DFT results

We ran rSCAN on O6 Ru1 Sc1 Sr2 (space group Fm-3m, No. 225) (remark: not the ground state) and found that its largest spin moment on one atom is 2.055 μB. Experimentally, O6 Ru1 Sc1 Sr2 (P21/c) has an ordered moment of 1.97 μB (for Ru, 3 K, neutron powder diffraction). We ran PET-OMat-S (machine-learned potential) on Au1 Ni1 Te1 (space group F-43m, No. 216) and found that its longitudinal speed of sound in a polycrystal is 3.140 km/s, its transverse speed of sound in a polycrystal is 0.838 km/s and its elastic Debye temperature is 105.8 K.